Simulation summary

## trigonal Pb3HfZrNbO9 (P3m1)
MACE-MPA-0 (machine-learned potential) results
remark: without LO-TO splitting
top zone-centre optical mode: 681 1/cm

## HfSeS (P-3m1), -1.5% biaxial strain in the (0001) plane
PET-MAD-S 1.6+D3(BJ) (machine-learned potential) results
remark: without LO-TO splitting
top zone-centre optical mode: 330 1/cm

## cubic Ag2HgGe (F-43m)
PBE+D3(BJ) results
remark: without LO-TO splitting
top zone-centre optical mode: 115 1/cm

## rhombohedral ordered In0.5GaAl0.5O3 (R3)
SevenNet-0 (machine-learned potential) results
remark: without LO-TO splitting
top zone-centre optical mode: 641 1/cm

## monoclinic ordered Ge0.25Si0.75 (C2/m), at 4 GPa
PBEsol results
remark: without LO-TO splitting
top zone-centre optical mode: 524 1/cm
observed: Ge0.25Si0.75 (diamond-type random alloy, Fd-3m): highest zone-centre phonon 502 cm⁻¹ (film, 300 K, Raman scattering)

## rhombohedral ordered Mg0.5Zn0.5O (R3m)
WC results
remark: without LO-TO splitting
top zone-centre optical mode: 551 1/cm

## NbO2, isolated sheet
PBE results
remark: without LO-TO splitting
top zone-centre optical mode: 609 1/cm

## orthorhombic Fe4Co3Pt (Cmmm)
MACE-MPA-0 (machine-learned potential) results
remark: without LO-TO splitting
top zone-centre optical mode: 267 1/cm

## rhombohedral ordered Mg0.2Zn0.8S (R3m), -1.5% biaxial strain in the (0001) plane
PBE results
remark: without LO-TO splitting
top zone-centre optical mode: 391 1/cm

## tetragonal InBi (P4/nmm), +2.4% uniaxial strain along [001]
PBE results
remark: without LO-TO splitting
top zone-centre optical mode: 117 1/cm

## L12 ScAl3
r2SCAN results
remark: without LO-TO splitting
top zone-centre optical mode: 346 1/cm

## trigonal ordered ZnS0.75Se0.25 (P3m1)
CHGNet 0.3.0 (machine-learned potential) results
remark: without LO-TO splitting
top zone-centre optical mode: 301 1/cm

## hexagonal Zr6TiTe2 (P-62m)
PBE results
remark: without LO-TO splitting
top zone-centre optical mode: 267 1/cm

## hexagonal AuFeP (P-62m)
PET-OMat-S (machine-learned potential) results
remark: without LO-TO splitting
top zone-centre optical mode: 323 1/cm

## orthorhombic NiSi (Pmmn), -2.25% uniaxial strain along [100]
r2SCAN results
remark: without LO-TO splitting
top zone-centre optical mode: 418 1/cm
observed: NiSi (Pnma): highest zone-centre phonon 398 cm⁻¹ (film, Raman scattering at room temperature)

## trigonal ordered Cd0.5Zn0.5S (P3m1)
PBEsol results
remark: without LO-TO splitting
top zone-centre optical mode: 325 1/cm

## Ga (Cmce), -3% biaxial strain in the (001) plane
PET-OMAD-S (machine-learned potential) results
remark: without LO-TO splitting
top zone-centre optical mode: 248 1/cm
observed: unstrained Ga (Cmce): highest zone-centre phonon 246 cm⁻¹ (Raman scattering)

## orthorhombic SiAsCl (Ima2)
PBE+D3(BJ) results
remark: without LO-TO splitting
top zone-centre optical mode: 500 1/cm

## LiScO2 (P41212)
r2SCAN results
remark: without LO-TO splitting
top zone-centre optical mode: 704 1/cm

## trigonal ScCu2GaO4 (P-3m1), on the lattice of ScCu2InO4
MACE-MPA-0 (machine-learned potential) results
remark: without LO-TO splitting
top zone-centre optical mode: 612 1/cm

## Cs2LiSbI6 (Fm-3m), at 6 GPa
r2SCAN results
remark: without LO-TO splitting
top zone-centre optical mode: 312 1/cm

## trigonal ordered W0.5Mo0.5SSe (P3m1), +1% biaxial strain in the (0001) plane
r2SCAN+rVV10 results
remark: without LO-TO splitting
top zone-centre optical mode: 439 1/cm

## ZrSSe, isolated sheet
PBE results
remark: without LO-TO splitting
top zone-centre optical mode: 313 1/cm

## hcp Mg (P6_3/mmc)
LDA results
remark: without LO-TO splitting
top zone-centre optical mode: 266 1/cm
observed: highest zone-centre phonon 7.23 THz, or 241 cm⁻¹ (hcp, 290 K, Γ3+ mode, from force-constant fit to measured phonon data)

## zinc-blende Si0.5Ge0.5, +1% uniaxial strain along [111]
LDA results
remark: without LO-TO splitting
top zone-centre optical mode: 415 1/cm
observed: Si0.5Ge0.5 (diamond-type random alloy, Fd-3m): highest zone-centre phonon 490 cm⁻¹ (film, 300 K, Raman scattering)

## orthorhombic ordered GaTe0.5S0.5 (Fmmm)
PET-MAD-S 1.6 (machine-learned potential) results
remark: without LO-TO splitting
top zone-centre optical mode: 363 1/cm

## α-SnO (P4/nmm), -2.25% biaxial strain in the (001) plane
PBE+D3(BJ) results
remark: without LO-TO splitting
top zone-centre optical mode: 489 1/cm

## rhombohedral B2NP (R3m), +3% biaxial strain in the (0001) plane, other dimensions held
GFN1-xTB (tight binding) results
remark: without LO-TO splitting
top zone-centre optical mode: 918 1/cm

## rhombohedral AlGaSe3 (R32)
LDA results
remark: without LO-TO splitting
top zone-centre optical mode: 320 1/cm

## hexagonal Be3InPSb2 (P-6m2)
MACE-MPA-0 (machine-learned potential) results
remark: without LO-TO splitting
top zone-centre optical mode: 495 1/cm

## orthorhombic ordered Ge0.5Si0.5O2 (P2_12_12), +2.4% biaxial strain in the (100) plane, other dimensions held
PBEsol results
remark: without LO-TO splitting
top zone-centre optical mode: 784 1/cm

## hexagonal BAs (P6_3/mmc)
rVV10 results
remark: without LO-TO splitting
top zone-centre optical mode: 808 1/cm
observed: BAs (zinc blende, F-43m): highest zone-centre phonon 698 cm⁻¹ (single crystal, 294 K, Raman spectroscopy)